Calculated properties

HSEsol run on TaNb2Au6Ga3 (Cmmm) finished: volume = 16.5 Å³/atom
r2SCAN run on PdAuIn2 (P-3m1) finished: resistivity times mean free path, ρλ (in the basal plane) = 8.331 10⁻¹⁶ Ω m², resistivity times mean free path, ρλ (along c) = 17.06 10⁻¹⁶ Ω m²
SevenNet-0 (machine-learned potential) run on Hg3Mg2Se5 (R3m) finished: volume = 29.3 Å³/atom
PBEsol run on TiMo3Ga2C2 (P3m1) finished: formation energy = -0.40 eV/atom
PBEsol run on HfCoNiIn (I-4m2) finished: calculated band gap = 0.00 eV
MACE-MPA-0 (machine-learned potential) run on TaMoSi4C6 (P3m1) (remark: without LO-TO splitting) finished: highest zone-center phonon frequency = 736 cm-1
r2SCAN run on RbNaMg2As2 (P4mm), same cell size and shape as KNaMg2As2 finished: mean distance to the nearest neighbour = 2.884 Å, mean distance from the Rb site to its 13 nearest neighbours = 3.580 Å
r2SCAN run on Sc3Pd2Al3Si (P-62m) finished: volume = 17.5 Å³/atom
r2SCAN run on CrB-type yttrium monosilicide, -1.6% strain applied along the [100] axis finished: lattice constant a = 4.218 Å, lattice constant b = 10.59 Å, lattice constant c = 3.859 Å, density = 4.507 g/cm³, mean distance to the nearest neighbour = 2.722 Å, shortest distance from Si to its first shell of neighbours = 2.503 Å; vs experiment: YSi (Cmcm): a = 4.25 Å (on the paper's own axes); unstrained YSi (Cmcm): density 4.53 g/cm³ (X-ray)
SG4 run on HfNiCuSi2 (I-4m2) finished: density of states within about 0.2 eV of the Fermi level = 0.264 states/eV per atom
LDA run on ScRhPt2 (P4/mmm) finished: density of states within about 0.2 eV of the Fermi level = 0.789 states/eV per atom, mean Fermi velocity = 4.438 10⁵ m/s
SevenNet-0 (machine-learned potential) run on YMnCo4 (F-43m) (remark: without LO-TO splitting) finished: highest zone-center phonon frequency = 281 cm-1
LDA run on Cr2CuRuNi2Ga2 (C222) (remark: not the ground state; doubtful: it includes the strain energy of another functional's geometry) finished: formation energy = -0.05 eV/atom
SCAN run on ScAlSb2S6 (R3m) finished: hole mass (harmonic mean over directions) = 1.307 m_e
r2SCAN run on alpha-PbO2-type tin dioxide, biaxially strained by +1.6% in the (001) plane finished: lattice constant a = 4.808 Å, lattice constant b = 5.835 Å, lattice constant c = 5.170 Å, density = 6.902 g/cm³, mean distance to the nearest neighbour = 2.050 Å, shortest distance from O to its first shell of neighbours = 2.050 Å; vs experiment: SnO2 (Pbcn): a = 4.714, b = 5.727, c = 5.214 Å (powder, X-ray diffraction, on the paper's own axes); unstrained SnO2 (cassiterite, P42/mnm): density 7 g/cm³ (synthetic)
HSE06 run on Sc2PO (R-3m) finished: lowest optical phonon at the zone centre (negative if imaginary) = 193.2 cm⁻¹